Crystal; Space group; Case; Theory; Remark; Result; expt.
As1 Te1; #225; biaxially strained by -0.5% in the (111) plane; PET-OMat-S (machine-learned potential); -; volume per atom 25.9 Å3/atom; -
wurtzite aluminum phosphide; -; lattice parameters set to GaP values; PBE; -; electron effective mass 0.33 m_0; -
Ba2 O6 Sn1 Zr1; #123; at 8 GPa; PBE; -; volume per atom 14.4 Å3/atom; -
N1 O3 Sc3; #166; -; LDA; -; volume per atom 12.0 Å3/atom; -
Co2 Ge2 Pd4 Si1; #6; -; PBE; -; "density of states within about 0.2 eV of the Fermi energy 0.588 states/eV per atom; DOS spin polarization near EF -48.57 %; maximum atom-resolved spin moment 1.186 μ_B"; -
As1 Ga1 In2 P2; #156; -; r2SCAN; -; formation energy from the elements -0.40 eV atom⁻¹; -
titanium dioxide; #154; -; r2SCAN; doubtful; directionally averaged hole effective mass (harmonic mean) 1.691 m_0; TiO2 (anatase, I41/amd): hole mass 0.8 m_e (298 K)
NaCl-type scandium monosulfide; -; -; PBE; -; volume per atom 17.8 Å3/atom; volume 17.23 Å³/atom (diffraction)
Ba2 Bi1 O6 Ta1; #25; biaxially strained by +3% in the (100) plane; PBE; -; "length of lattice vector a 4.030 Å; lattice constant b 8.282 Å; c-axis lattice parameter 5.741 Å; crystal density 6.592 g/cm³; average nearest-neighbor distance ⟨dNN⟩ 2.143 Å; d_min(Bi–first shell) 2.202 Å"; -
Hg2 Mn1 O6 Te1; #2; -; PBE+U; -; maximum atom-resolved spin moment 4.590 μ_B; -
TlSrLaWO6; F-43m; -; HSE06@PBE; -; calculated direct band gap 4.135 eV; -
Mn2 O6 Sb1 Y1; #146; -; r2SCAN; -; magnetization M 0.00 μ_B/atom; -